Computed values

We ran DFT (r2SCAN) on B2 HfCo and found that its net spin moment is 0.48 μB/atom.

We ran r2SCAN0 on Heusler Rh$_{2}$MnSn and found that its net spin moment is 1.28 μB/atom. In experiments on it, the saturation moment per atom is 0.775 μB (Heusler, 5 K).

We ran BEEF-vdW on tetragonal V$_{5}$Si$_{3}$ and found that its net spin moment is 0.00 μB/atom.

We ran optB88-vdW on tetragonal CsO$_{2}$ in I4/mmm, no. 139 and found that its net spin moment is 0.33 μB/atom.

We ran hybrid DFT (HSE06) on NiCO3 in R-3c (remark: in its own antiferromagnetic order) and found that its net spin moment is 0.00 μB/atom.

When inverse spinel CoGa$_{2}$O$_{4}$ in Imma, no. 74 is calculated with PBE+U (remark: in its own antiferromagnetic order), the net spin moment is 0.00 μB/atom.

We ran revPBE on D022 VNi$_{3}$ and found that its net spin moment is 0.00 μB/atom.

When Cr5Ge3 in I4/mcm is calculated with PBE+D3 (remark: in its own antiferromagnetic order), the net spin moment is 0.00 μB/atom.

When AlB2-type MnB$_{2}$ in P6/mmm, no. 191 is calculated with SCAN (remark: in its own antiferromagnetic order), the net spin moment is 0.00 μB/atom. As measured, it has a saturation moment per atom of 0.0833 μB (AlB2 type, bulk magnetic measurements).

We ran RPBE on tetragonal GdC$_{2}$ in I4/mmm, no. 139 (remark: in its own antiferromagnetic order) and found that its net spin moment is 0.00 μB/atom.

When rutile-type MnF$_{2}$ is calculated with PBE0 (remark: in its own antiferromagnetic order), the net spin moment is 0.00 μB/atom.

When rhombohedral Sr$_{3}$Cr$_{2}$O$_{8}$ in R$\bar{3}$m, no. 166 is calculated with r2SCAN+rVV10, the net spin moment is 0.15 μB/atom. In experiments on Sr3Cr2O8 (monoclinic, orbitally ordered, C2/c), the saturation moment per atom is 0.1515 μB (single crystal, in a saturating field, 1.5 K, pulsed high-field magnetisation).

When TmNi2B2C (thulium nickel borocarbide) in I4/mmm is calculated with hybrid DFT (HSE06) (remark: 4f moments left out), the net spin moment is 0.07 μB/atom.

When EuIr2Si2 in I4/mmm is calculated with DFT (LDA) (remark: in its own antiferromagnetic order), the net spin moment is 0.00 μB/atom.

We ran HSE06+D3 on tetragonal Zr$_{2}$Ga in I4/mcm, no. 140 and found that its net spin moment is 0.00 μB/atom.

We ran r2SCAN0 on tetragonal LuNi$_{2}$B$_{2}$C in I4/mmm, no. 139 and found that its net spin moment is 0.08 μB/atom.